revPBE+D3(BJ) run on CdS in P63mc, on the lattice of CdSe finished: G_H = 17.13 GPa, aggregate Young's modulus Y (VRH) = 43.38 GPa, stiffness matrix element C11 = 55.25 GPa, stiffness matrix element C12 = 21.53 GPa, stiffness matrix element C13 = 15.69 GPa [lab value: unstrained CdS (P63mc): shear modulus = 15 GPa, C13 = 46.38 GPa (quoted from Bolef et al.); unstrained CdS (greenockite, P63mc): C12 = 55.4 GPa (single crystal); unstrained CdS (hexagonal, P63mc): Young's modulus = 42 GPa (polycrystal, 293 K), C11 = 85.65 GPa (single crystal, constant electric field)]
MACE-MPA-0 (machine-learned potential) run on Be2 Hg1 S3 in P6_3mc, hexagonal finished: G_H = 33.55 GPa, aggregate Young's modulus Y (VRH) = 86.46 GPa, stiffness matrix element C11 = 102.8 GPa, stiffness matrix element C12 = 42.57 GPa, stiffness matrix element C13 = 41.84 GPa, stiffness matrix element C33 = 167.8 GPa
PET-MAD-S 1.6 (machine-learned potential) run on Mo1 N2 Zr1 in P-3m1, trigonal finished: G_H = 146.9 GPa, aggregate Young's modulus Y (VRH) = 371.2 GPa, stiffness matrix element C11 = 379.5 GPa, stiffness matrix element C12 = 130.4 GPa, stiffness matrix element C13 = 222.7 GPa, stiffness matrix element C33 = 531.3 GPa
PET-MAD-S 1.6 (machine-learned potential) run on C1 Hf2 N3 Zr2 in R-3m, rhombohedral finished: G_H = 146.1 GPa, aggregate Young's modulus Y (VRH) = 357.2 GPa, stiffness matrix element C11 = 400.7 GPa, stiffness matrix element C12 = 107.0 GPa, stiffness matrix element C13 = 136.9 GPa, stiffness matrix element C33 = 366.5 GPa